Calculated properties

SevenNet-l3i5 (machine-learned potential) run on NiRu4 in I4/mmm, no. 139 finished: cell volume per atom = 13.7 Å³ per atom
DFT-r2SCAN run on ruthenium diboride in Pmmn, no. 59 finished: cell volume per atom = 9.0 Å³ per atom; vs experimental value: volume = 8.97 Å³/atom (diffraction)
SevenNet-l3i5 (machine-learned potential) run on CeCo2La3N2Ni2 in Fmmm, no. 69 finished: cell volume per atom = 18.7 Å³ per atom
r2SCAN+rVV10 run on AuNi4Sc in F-43m, no. 216 finished: cell volume per atom = 12.7 Å³ per atom